Simulation summary

PET-OMat-S (machine-learned potential) gives TiTa2RhAl8 (Pmm2) (remark: without LO-TO splitting) a highest Γ-point phonon frequency of 359 1/cm.
PET-OMat-S (machine-learned potential) predicts that Al3Rh2Mo (P4/mmm) (remark: without LO-TO splitting) has a highest Γ-point phonon frequency of 381 1/cm.
MACE-MPA-0 (machine-learned potential) gives LaLuSbBi (R3m) (remark: without LO-TO splitting) a highest Γ-point phonon frequency of 131 1/cm.
PET-OMat-S (machine-learned potential) gives Co7Ni3 (C2/m) (remark: without LO-TO splitting) a highest Γ-point phonon frequency of 257 1/cm.
DFT-PBEsol predicts that Al4In2As5P (P3m1) (remark: without LO-TO splitting) has a highest Γ-point phonon frequency of 382 1/cm.
MACE-MPA-0 (machine-learned potential) predicts that PbAuLa (P63mc) (remark: without LO-TO splitting) has a highest Γ-point phonon frequency of 120 1/cm.
DFT-PBEsol predicts that Y2TiN3 (Cmmm) (remark: without LO-TO splitting) has a highest Γ-point phonon frequency of 576 1/cm.
PET-OMAD-S (machine-learned potential) gives AlCuIr (Imma) (remark: without LO-TO splitting) a highest Γ-point phonon frequency of 542 1/cm.
DFT (r2SCAN) gives Au3Li3Mn2 (Pmmm) (remark: not the ground state; without LO-TO splitting) a highest Γ-point phonon frequency of 411 1/cm.
PET-OMat-S (machine-learned potential) gives ReSnS4 (Pmma) (remark: without LO-TO splitting) a highest Γ-point phonon frequency of 457 1/cm.
DFT (r2SCAN) gives CuHg5Ag (I4mm) (remark: without LO-TO splitting) a highest Γ-point phonon frequency of 123 1/cm.
DFT (LDA) predicts that B1 zirconium nitride (remark: without LO-TO splitting) has a highest Γ-point phonon frequency of 511 1/cm.
PET-MAD-S 1.6 (machine-learned potential) predicts that Zn6NbY5 (Immm) (remark: without LO-TO splitting) has a highest Γ-point phonon frequency of 188 1/cm.
MACE-MPA-0 (machine-learned potential) predicts that UNi2Al3 (P6/mmm) (remark: not the ground state; without LO-TO splitting) has a highest Γ-point phonon frequency of 478 1/cm.
DFT (LDA) predicts that lithium cyanamide (I4/mmm) (-0.5% biaxial strain in the (001) plane) (remark: without LO-TO splitting) has a highest Γ-point phonon frequency of 2100 1/cm. In experiments on unstrained Li2CN2 (I4/mmm), the highest zone-centre phonon is 2035 cm⁻¹ (powder, diffuse-reflectance FTIR).
MACE-MPA-0 (machine-learned potential) predicts that Sc2GeS4 (C2/m) (remark: without LO-TO splitting) has a highest Γ-point phonon frequency of 313 1/cm.
HISS gives IrMnZrGe (F-43m) (remark: without LO-TO splitting) a highest Γ-point phonon frequency of 265 1/cm.
SevenNet-0 (machine-learned potential) gives GaNiHf4 (P4/mcc) (remark: without LO-TO splitting) a highest Γ-point phonon frequency of 247 1/cm.
MACE-MPA-0 (machine-learned potential) gives AlPb2NbO6 (Amm2) (remark: without LO-TO splitting) a highest Γ-point phonon frequency of 649 1/cm.
EAM (force field) gives Pt5Mo3 (Pmm2) (remark: without LO-TO splitting) a highest Γ-point phonon frequency of 210 1/cm.
PET-MAD-S 1.6 (machine-learned potential) predicts that ordered Ta0.25Nb0.75C (Pm-3m) (remark: without LO-TO splitting) has a highest Γ-point phonon frequency of 481 1/cm.
MACE-MPA-0 (machine-learned potential) predicts that Ce2HfN2S2 (I4/mmm) (remark: without LO-TO splitting) has a highest Γ-point phonon frequency of 615 1/cm.
DFT (r2SCAN) predicts that Fe7Ti2 (Fmmm) (remark: doubtful; without LO-TO splitting) has a highest Γ-point phonon frequency of 430 1/cm.
MACE-MPA-0 (machine-learned potential) predicts that Fe2PbSi (P4/mmm) (remark: without LO-TO splitting) has a highest Γ-point phonon frequency of 259 1/cm.
DFT-PBEsol predicts that Cd4MgS5 (I-4m2) (remark: without LO-TO splitting) has a highest Γ-point phonon frequency of 358 1/cm.
DFT-PBEsol gives TaBiCa2O6 (Fm-3m) (remark: without LO-TO splitting) a highest Γ-point phonon frequency of 855 1/cm.
PET-OMAD-S (machine-learned potential) gives Ag2PdSe2 (Immm) (remark: without LO-TO splitting) a highest Γ-point phonon frequency of 208 1/cm.
PET-OMat-S (machine-learned potential) predicts that HgCdTeSe (P4/mmm) (remark: without LO-TO splitting) has a highest Γ-point phonon frequency of 124 1/cm.
PET-OMat-S+D3(BJ) (machine-learned potential) predicts that Rb2TeCl4Br2 (I4/mmm) (remark: without LO-TO splitting) has a highest Γ-point phonon frequency of 271 1/cm.
PET-MAD-S 1.6 (machine-learned potential) predicts that Pb4BaS5 (Immm) (remark: without LO-TO splitting) has a highest Γ-point phonon frequency of 236 1/cm.
PET-OMAD-S (machine-learned potential) predicts that BeHgZn2S4 (R3m) (remark: without LO-TO splitting) has a highest Γ-point phonon frequency of 593 1/cm.
hybrid DFT (HSE06) predicts that BaIrRh2In4 (R-3m) (remark: without LO-TO splitting) has a highest Γ-point phonon frequency of 189 1/cm.